compound & symmetry & system & experimental value & functional & result \\
\hline
MnNiAl2 (102) & P4/mmm & - & - & r2SCAN meta-GGA & work function 4.72 eV \\
YB12 & Fm-3m & - & - & r2SCAN meta-GGA & formation energy -0.27 eV per atom \\
Sc4CoRu3 (116) & I4/mmm & - & - & r2SCAN meta-GGA & work function 3.77 eV \\
UVC2 (112) & Pnma & - & - & r2SCAN meta-GGA & surface energy 2.39 J/m² \\
Ti2AlGe3 (110) & Amm2 & - & - & r²SCAN+rVV10 & work function 4.30 eV \\
WSi15F64 & P-43m & - & - & rev-vdW-DF2 & density 2.36 g/cm³; energy above competing phases 34 meV/atom \\
Sr7W4O19 & C2/m & vanadium substituting for Sr & - & the study of a defect in HSE06 (with r²SCAN's lattice and size correction) & defect's deepest level by HSE06, from the nearer band edge 1.96 eV \\
ilmenite NaBiO3 & R-3 & - & - & QSGW & least direct gap by QSGW 4.37 eV \\
Cd4ZnS5 & Cmc21 & - & - & HSE06 hybrid DFT & theoretical least direct gap 2.37 eV \\
CsCl-type RhZn & - & S interstitial defect & - & r2SCAN meta-GGA & binding energy of one added S atom -1.91 eV; volume that one added S atom takes up 22.2 Å³; change of the cell's net moment with one S atom added 0.00 μB \\
NiAs2O6 & P-31m & - & - & r2SCAN meta-GGA & shear modulus 97 GPa; Young's modulus 246 GPa \\
Ag4Hg3Sn2Se9 & P1 & - & - & r²SCAN+rVV10 & density 6.77 g/cm³; energy above competing phases 26 meV/atom; cohesive energy 2.79 eV/atom \\
HfTiO4 & P21212 & - & - & r2SCAN meta-GGA & theoretical least direct gap 3.10 eV \\
Ta3C & R-3m & dilute solid solution of arsenic & - & r2SCAN meta-GGA & heat of solution of As on C's site 2.06 eV; heat of solution of As on C's site at saturation 3.66 eV; change of volume by one atom of As on C's site 13.3 Å³ \\
WAl & P4/nmm & - & - & r2SCAN meta-GGA & formation energy -0.12 eV per atom \\
Er5Sc2Pd2Te2 & Imm2 & - & - & r2SCAN meta-GGA & volume 25.1 Å³ per atom \\
AgIn7Te4Se16 & I-4 & - & - & r²SCAN+rVV10 & formation energy -0.39 eV per atom \\
Th3As4 & I-43d & start: HSE06 & band gap 0.39 eV (experimental value quoted from Schoenes et al.) & GW (G₀W₀@HSE06) & theoretical band gap 0.59 eV \\
ZrCu2Cd & Fm-3m & (110) surface & - & RPBE & adsorption energy of H by RPBE -0.612 eV; adsorption energy of CO by RPBE -1.86 eV; adsorption energy of H less that of CO by RPBE 1.25 eV \\
Pd2ThO4 & I41/a & - & - & r2SCAN meta-GGA & volume 12.8 Å³ per atom \\
LaAg5F8 & I-4m2 & - & - & r²SCANh & volume 15.3 Å³ per atom \\
Ni6SiS2 & I4mm & - & - & r2SCAN meta-GGA & theoretical band gap 0.00 eV \\
VSiO3 & C2/c & neutral Si vacancy defect & - & r²SCAN+U & change of the net moment by a vacancy 0.95 μB \\
ZrOsH3 & Cmcm & - & - & r²SCAN+rVV10 & shear modulus 75 GPa; Young's modulus 196 GPa \\
Ni47Cu16Sn & I4/mmm & - & - & r2SCAN meta-GGA & volume 10.8 Å³ per atom \\
TaFe2 & P63/mmc & - & - & r2SCAN meta-GGA & magnetic moment 1.44 μB per atom \\
ThCl2 & P63/mmc & - & - & r²SCAN+rVV10 & barrier to sliding 1.37 meV/Å² \\
rutile GeO2 & P42/mnm & - & - & r2SCAN meta-GGA & elongation of the equilibrium shape 1.6; flatness of the equilibrium shape 1; share of the equilibrium shape on its main form of face 27 %; mean surface energy of the equilibrium shape 1.404 J/m²; formation energy of a 5 nm particle -1.713 eV per atom; sphericity of the equilibrium shape 0.93 \\
MgF2 & Pbca & - & MgF2 (P42/mnm): optical gap 11.8 eV (single crystal, approximate one-photon absorption edge) & DD-RSH-CAM & theoretical band gap 13.60 eV \\
Li4Ca3P4 & Immm & - & - & HSE06 hybrid DFT & formation energy -1.04 eV per atom \\
Al2GeSe & I-42d & - & - & r²SCAN, without spin-orbit coupling, over all directions & electron effective mass 0.41 electron masses \\
Ag3ScCl6 & R-3 & - & - & r²SCAN+rVV10 & formation energy -1.39 eV per atom \\